Crystal  Symmetry  Case  expt.  Method  Result
BeGeAsP  Cc  -  -  r2SCAN  bulk modulus 84 GPa
Zn5Te4Se  P3m1  -  -  r2SCAN+rVV10  volume 27.0 Å³/atom
CaCrO3  Pnma  -  -  r2SCAN+U  formation energy -2.64 eV/atom
Ca2Pt3Sn5  Cmc21, #36  -  -  r2SCAN  calculated band gap 0.00 eV
Sr2GeSe2S2  Ama2  -  -  HSE06  calculated least direct gap 3.21 eV; calculated band gap with spin-orbit coupling 3.15 eV
Li2SrBr4  C2/m  (40-1) surface  -  r2SCAN+rVV10  surface energy 0.27 J/m2
Hf2CS MAX phase  P63/mmc  -  -  r2SCAN, from the optical spectrum  plasma energy of the free electrons 3.43 eV
ordered Mg0.75Cd0.25Te  P-43m, #215  -  -  HSEsol  static dielectric constant 7.8
Ti3CN2  Immm, #71  -  -  Meep, on r2SCAN  wire-grid extinction ratio at 193 nm 25.0 dB; wire-grid transmittance at 193 nm 30 %
Mg2GaSbN4  Pc, #7  -  -  r2SCAN  volume 12.9 Å³/atom
Ti6ON  P-31c, #163  (11-23) slab  -  r2SCAN  surface energy 2.22 J/m2
chalcopyrite magnesium germanium arsenide  -  temperature: 100  -  Boltzmann equation in the hybrid HSE06  mean lattice thermal conductivity at 100 K by the Boltzmann equation in HSE06 63.83 W/(m K); lattice thermal conductivity in its worst direction at 100 K by the Boltzmann equation in HSE06 60.98 W/(m K); ratio of the best direction's lattice thermal conductivity to the worst's at 100 K by the Boltzmann equation in HSE06 1.14; mean width of the phonons, as a share of their frequency, at 100 K by the Boltzmann equation in HSE06 0.14 %
MgV4O10  P-1, #2  -  -  Boltzmann equation in r2SCAN+U  share of the lattice thermal conductivity that is tunnelling between modes at 300 K by the Boltzmann equation in r2SCAN+U 5.00 %; mean width of the phonons, as a share of their frequency, at 300 K by the Boltzmann equation in r2SCAN+U 1.80 %
beta-lithium gallate  -  -  thermal conductivity 17 W/(m K) (single crystal, 295 K, 3-omega)  Boltzmann equation in r2SCAN  share of the lattice thermal conductivity that is tunnelling between modes at 300 K by the Boltzmann equation in r2SCAN 0.96 %; ratio of the best direction's lattice thermal conductivity to the worst's at 300 K by the Boltzmann equation in r2SCAN 1.16; lattice thermal conductivity in its worst direction at 300 K by the Boltzmann equation in r2SCAN 20.05 W/(m K); mean width of the phonons, as a share of their frequency, at 300 K by the Boltzmann equation in r2SCAN 0.93 %; mean lattice thermal conductivity in r2SCAN at 300 K 21.7 W/(m K)
S (sulfur)  C2/c, #15  -  -  HSE06+D3  magnetic moment 0.00 μB/atom
rocksalt scandium antimonide  Fm-3m, #225  -  -  the Boltzmann equation for a metal (r2SCAN, scaled by Ziman's formula, with PBEsol's spin-orbit correction)  phonon-limited resistivity at 77 K by Ziman's formula in r2SCAN, with any correction for spin-orbit coupling 2.36 μΩ cm